Simulation summary

Within r2SCAN, Ca2Pd3Au4 (Fmmm) is found to have a bare Drude plasma energy of 4.32 eV, a smallest eigenvalue of the unscreened plasma frequency tensor of 4.05 eV, a plasmonic quality factor −ε_1/ε_2 at 633 nm of 0.42, a solar absorptance of an opaque sample of 38 %, a luminous transmittance of a 10 nm thick film of 27 % and a width of the energy range where the principal components of Re ε differ in sign of 0.00 eV.

CrFeRuAl (Imm2, orthorhombic) was studied in r2SCAN, where its largest on-site spin moment (sphere-integrated) equals 2.40 μ_B.

Within r2SCAN, RbZn(HSeO3)2Cl (P2/c) is found to have a bulk modulus K of 27 GPa.

Fe4Pd5Pt2 (C2/m, monoclinic) was studied in r2SCAN, where its density of states at the Fermi energy equals 0.59 per eV per atom.

Zr3Pd2PtIn3 (P-62m, hexagonal) was studied in r2SCAN, where its resistivity–mean free path product along the worst axis equals 419 ×10⁻¹⁶ Ω m².

Within r2SCAN, Ba2Ir3CuSn4 (P-4m2, tetragonal) is found to have an ε″ (interband, 0.5 eV) of 73, an ε″ (interband, 0.75 eV) of 51, an ε″ (interband, 1 eV) of 30, an ε″ (interband, 1.25 eV) of 22, an ε″ (interband, 1.5 eV) of 18 and an ε″ (interband, 2 eV) of 15.

YZrCu4 (P4/mmm, tetragonal) was studied in r2SCAN, where its E_f equals -0.13 eV/atom.

La2AuGa (Amm2, orthorhombic) was studied in r2SCAN, where its 5d-projected local density of states at the Fermi level per eV per lanthanum atom equals 0.89, its 4f-projected local density of states at the Fermi level per eV per lanthanum atom equals 0.10, its 5d-projected local density of states at the Fermi level per eV per gold atom equals 0.069, its 4s-projected local density of states at the Fermi level per eV per gallium atom equals 0.017 and its 4p-projected local density of states at the Fermi level per eV per gallium atom equals 0.74.

Ba2CaAlSi2 (Ibam, orthorhombic) was studied in r2SCAN, where its resistivity–mean free path product along the worst axis equals 65.5 ×10⁻¹⁶ Ω m² and its transport spin polarisation equals 35 %.

EuTa2O6 (P4/mmm, tetragonal) was studied in r2SCAN, where its ħω_p equals 1.15 eV, its rms electron group velocity at E_F equals 1.54 ×10⁵ m/s, its ρ_0 × λ equals 133 ×10⁻¹⁶ Ω m², its plasma frequency along the direction where it is lowest equals 0.20 eV, its maximum plasma energy ħω_p equals 1.40 eV and its ρλ product along the best axis equals 103 ×10⁻¹⁶ Ω m².

Within r2SCAN+rVV10, Ba3AsI2 (C2/m, monoclinic) is found to have a minimum barium–arsenic bond distance d_min of 3.23 Å and a minimum barium–iodine bond distance d_min of 3.45 Å.

Within r2SCAN+rVV10, C9H10AgNO3 (P21) is found to have a shear modulus of 6.8 GPa, a Young's modulus (Y) of 18.4 GPa, a Poisson coefficient of 0.34, a ρ_calc of 2.12 g/cc, a bulk modulus −V(∂P/∂V) of 15.1 GPa and a universal anisotropy index A^U of 4.8.

BaZn4 (I4/mmm, tetragonal) was studied in r2SCAN, where its real part of the dielectric function at 633 nm equals -8.8 and its imaginary part of the dielectric function at 633 nm equals 19.

Within r2SCAN, Yb5Si4 (Pnma, orthorhombic) is found to have a 5d-projected local density of states at the Fermi level per eV per ytterbium atom of 0.18, a 4f-projected local density of states at the Fermi level per eV per ytterbium atom of 3.62 and a 3p-projected local density of states at the Fermi level per eV per silicon atom of 0.17.

Hf4RhN2 (Cmcm, orthorhombic) was studied in r2SCAN, where its real part of the dielectric function at 633 nm equals -2.3 and its imaginary part of the dielectric function at 633 nm equals 14.

Within r2SCAN, Mg2FeRh3 (P4/mmm, tetragonal) is found to have a minimum iron–rhodium bond distance d_min of 2.58 Å and a minimum magnesium–rhodium bond distance d_min of 2.65 Å.

Within r2SCAN, ScNiPdPt (Pmmm) is found to have a d ln μ/d ln V of the magnetic moment μ of 0.96 and a bulk modulus −V(∂P/∂V) of 177 GPa.

BiMnO3 (P21/c) was studied in r2SCAN+U, where its calculated energy band gap equals 0.36 eV. When BiMnO3 (monoclinic distorted perovskite, C2/c) is measured, the band gap is 0.9 eV (powder, soft X-ray emission and absorption).

Within r2SCAN+U shifted to the HSE06 gap, farringtonite-type Co3(PO4)2 is found to have a long-wavelength index of refraction of 1.69, a high-frequency relative permittivity of 2.84, a refractive index at a wavelength of 589 nm of 1.71, an optical birefringence (λ → ∞) of 0.038, a birefringence (λ = 589 nm) of 0.041 and an Abbe number V_d of 51.

Na2Tm2B2TeO10 (P21/c, monoclinic) was studied in r2SCAN, where its 44 component of the elastic stiffness tensor in Voigt notation equals 48.9 GPa, its 55 component of the elastic stiffness tensor in Voigt notation equals 47.8 GPa, its 66 component of the elastic stiffness tensor in Voigt notation equals 51.2 GPa, its 15 component of the elastic stiffness tensor in Voigt notation equals -2.9 GPa, its 25 component of the elastic stiffness tensor in Voigt notation equals 9.6 GPa and its 35 component of the elastic stiffness tensor in Voigt notation equals -35.1 GPa.

Within r2SCAN, Pd3Cu2Au6 (P-1, triclinic) is found to have a resistivity–mean free path product along the worst axis of 14.8 ×10⁻¹⁶ Ω m².

La2As (I4/mmm, tetragonal) was studied in r2SCAN+rVV10, where its closest La–La contact distance equals 3.12 Å and its minimum lanthanum–arsenic bond distance d_min equals 3.21 Å.

Fe2Rh (I4/mmm, tetragonal) was studied in r2SCAN, where its magnetic moment per atom equals 2.34 Bohr magnetons per atom.

RbSrCdBr5 (C2/c, monoclinic) was studied in r2SCAN+rVV10, where its m_h* (16° from c*) equals 2.0 m₀, its effective hole mass parallel to b equals 4.7 m₀ and its effective mass of holes at 16° to the a-axis equals 10 m₀.